Computed values

tetragonal Li2ZnSiC2 in I-42d by DFT (r2SCAN) => electronic part of the relative permittivity at the r²SCAN level 7.69
rhombohedral magnesium nickel oxide MgNiO3 in R-3 by hybrid DFT (HSE06) => computed Eg (direct) 3.19 eV
monoclinic potassium bismuth chloride K3BiCl6 in P2_1/c, NM calculation by HSEsol => computed Eg (direct) 4.90 eV, density 2.96 g/cm³
tetragonal praseodymium ruthenium germanide Pr2Ru3Ge5 in P4/mnc, (1 0 1) surface by DFT (PBEsol) => E_vac − EF 3.60 eV
La4Mg6IrSn6 in Im-3m, (111) surface by DFT (r2SCAN) => surface energy σ 0.98 J m-2
tetragonal SmLuO2I2 in P4mm by DD-r2SCANH (remark: 4f levels left out) => computed band-gap energy 5.06 eV
orthorhombic barium strontium iron oxide Ba5SrFe4O12 in Cmmm by r2SCAN+U => formation energy -2.48 eV per atom
orthorhombic intermetallic CoNiSn3 in Pnnm by DFT (r2SCAN) => formation energy -0.02 eV per atom
tetragonal HfTa3SiB3O16 in P-4m2 by DFT (r2SCAN) => net spin moment 0.00 Bohr magnetons per atom
BeGaB3O7 in C2/m, (110) surface by DFT (r2SCAN) => surface energy σ 1.20 J m-2
In2GaAlP4 in Pc, Si on P's site by the study of a defect (r2SCAN+rVV10, along one configuration coordinate) => RT width of the acceptor PL band 0.17 eV
Nowotny–Juza LiCdP by r2SCAN+rVV10 => modulus of rigidity (G) 41 GPa, elastic modulus 100 GPa
hexagonal lanthanum palladium germanide LaPdGe in P6_3/mmc by DFT (r2SCAN) => formation energy -0.99 eV per atom
monoclinic CaLaMgSbO6 in Pc by DFT (r2SCAN) => formation energy -2.87 eV per atom
NaMgH3 in Pnma by DFT (r2SCAN) => formation energy -0.30 eV per atom; vs lab value: formation enthalpy = -145 kJ/mol (from hydrogen's equilibrium pressures)
rhombohedral Sc6B8NF in R3m by DFT (r2SCAN) => volume 10.6 A^3/atom
tetragonal Li2HgGeTe4 in I-42m by r2SCAN+rVV10 => modulus of rigidity (G) 11 GPa, elastic modulus 30 GPa
trigonal strontium calcium fluoride Sr2CaF6 in P-3m1 by r2SCAN+U, scaled to measurement => r2SCAN+U-derived photon energy of Mn(II) emission 2.43 eV
trigonal intermetallic Ba13Au14Bi14 in P-3, compare: mixture by DFT-LDA => DFT-LDA atomic volume 31.34 A^3/atom, LDA formation energy -0.750 eV per atom
monoclinic intermetallic Sc3Zr3Ni2 in Cm by DFT (r2SCAN) => modulus of rigidity (G) 34 GPa, elastic modulus 89 GPa
rhombohedral calcium tin arsenide CaSnAs2 in R-3m by r2SCAN+rVV10 => computed band-gap energy 0.00 eV
hexagonal platinum aluminum silicide Pt6AlSi2 in P-62m by DFT (r2SCAN) => formation energy -0.69 eV per atom
cubic potassium tin fluoride KSnF3 in P2_13 by DFT (r2SCAN) => volume 21.4 A^3/atom; vs lab value: KSnF3 (P-1): volume = 19.00 Å³/atom (293 K, diffraction)
hexagonal zirconium germanide Zr5Ge3 in P6_3/mcm, He interstitial defect (He_i) by DFT (r2SCAN) => binding energy of a single interstitial He atom -2.02 eV, ΔV on adding one He atom 4.7 Å3, total magnetic moment of the cell with one extra He atom relative to the pristine cell 0.00 μB
triclinic bismuth oxide Bi16O25 in P1 by DFT (r2SCAN) => volume 17.0 A^3/atom
hexagonal Zr3Os3GeP2 in P-62m, H interstitial defect (H_i) by DFT (r2SCAN) => binding energy of a single interstitial H atom -0.61 eV, ΔV on adding one H atom 3.0 Å3, total magnetic moment of the cell with one extra H atom relative to the pristine cell 0.00 μB
hexagonal potassium tungsten telluride KW3Te3 in P6_3/m, (11-20) surface by r2SCAN+rVV10 => E_vac − EF 3.69 eV
orthorhombic cadmium aluminum oxide Cd2Al2O5 in Ima2, (1 1 0) surface by DFT (r2SCAN) (remark: may be polar) => surface energy σ 2.04 J m-2
In3AlAs4 in P-43m, (110) surface by r2SCAN+rVV10 => surface energy σ 0.75 J m-2
KSbO3-type Bi3Ir3O11 by DFT (r2SCAN) (remark: the magnetic order is undecided) => net spin moment 0.00 Bohr magnetons per atom
trigonal lead nickel fluoride Pb2NiF6 in P-3m1 by r2SCAN+U+rVV10 => formation energy -2.46 eV per atom
hexagonal CsTi3W4Si14N28 in P-6 by DFT (r2SCAN) => bulk modulus B0 78 GPa